Computed values

When potassium lithium arsenide (KLi2As) (Pmmn) is calculated with PET-OMAD-S+D3(BJ) (machine-learned potential), the V/N is 20.9 Å^3/atom.

We ran hybrid DFT (HSE06) on barium strontium hafnium sulfide (BaSrHf3S8) (Cm) and found that its V/N is 26.5 Å^3/atom.

When lead tin telluride (PbSnTe2) (R3m) (-1.2% [1-100] uniaxial strain) is calculated with r2SCAN+rVV10, the V/N is 34.0 Å^3/atom.

We ran DFT (LDA) on the Li-In compound Li2In (Cmcm) and found that its V/N is 17.0 Å^3/atom.

We ran MS0 on Mg2Sc3Ag (P4/mmm) and found that its V/N is 22.0 Å^3/atom.

We ran DFT-PBEsol on cesium rubidium silver sulfide (CsRbAg2S2) (P4mm) and found that its V/N is 25.7 Å^3/atom.

When WMoPt4 (P4/mmm) (+0.8% uniaxial strain along [001]) is calculated with EAM (force field), the V/N is 15.6 Å^3/atom.

In experiments on Y2Si2O7 (C2/m), the volume is 12.91 Å³/atom (100 K, diffraction). We ran PET-OMAD-S (machine-learned potential) on β-YDS (C2/m) and found that its V/N is 13.0 Å^3/atom.

We ran DFT-PBEsol on MnPd7 (Fm-3m) (remark: not the ground state) and found that its V/N is 14.5 Å^3/atom.

When zirconium titanium vanadium oxide (Zr2TiV3O2) (Imm2) is calculated with DFT (r2SCAN), the V/N is 13.6 Å^3/atom.

We ran SevenNet-l3i5 (machine-learned potential) on magnesium cadmium zinc telluride (Mg2CdZnTe4) (R3m) and found that its V/N is 33.8 Å^3/atom.

When Ru3Mn3NbTa2Ti3 (Cmm2) is calculated with DFT (r2SCAN), the V/N is 14.3 Å^3/atom.

We ran MACE-MPA-0 (machine-learned potential) on Mg7S3Te4 (Imm2) and found that its V/N is 29.3 Å^3/atom.

When the Na-Li compound NaLi5 (P-62m) is calculated with PET-OMAD-S (machine-learned potential), the V/N is 22.9 Å^3/atom.

When magnesium cadmium zinc oxide (MgCd2ZnO4) (Imma) is calculated with DFT (r2SCAN), the V/N is 11.3 Å^3/atom.

When platinum tin silicide (Pt5SnSi) (P4/mmm) is calculated with r2SCAN+SOC, the V/N is 15.9 Å^3/atom.

We ran AM05 on Sr2Pt3Zn (R-3m) and found that its V/N is 19.4 Å^3/atom.

When cubic double perovskite strontium aluminum tantalate is calculated with r2SCAN+D3(BJ), the V/N is 11.7 Å^3/atom.

When Si3Ge2Sn (I-4m2) is calculated with OFR2, the V/N is 22.8 Å^3/atom.

Measurements on Fe3Ge (P63/mmc) find a volume of 12.21 Å³/atom (diffraction). When iron germanide (Fe3Ge) (Pm-3n) is calculated with hybrid DFT (HSE06), the V/N is 12.8 Å^3/atom.

In experiments on unstrained Ni3Nb (Pmmn), the volume is 12.32 Å³/atom (diffraction). When D0a Ni3Nb (+2% [010] uniaxial strain) is calculated with PET-OMAD-S (machine-learned potential), the V/N is 12.0 Å^3/atom.

When tin telluride (Sn4Te5) (I4/m) is calculated with PBEsol+D3(BJ), the V/N is 29.8 Å^3/atom.

We ran DFT (r2SCAN) on the Mg-Rh compound Mg2Rh (I4/mcm) and found that its V/N is 18.4 Å^3/atom.

When strontium copper silicide (SrCuSi) (P63/mmc) is calculated with DFT-PBEsol, the V/N is 22.0 Å^3/atom.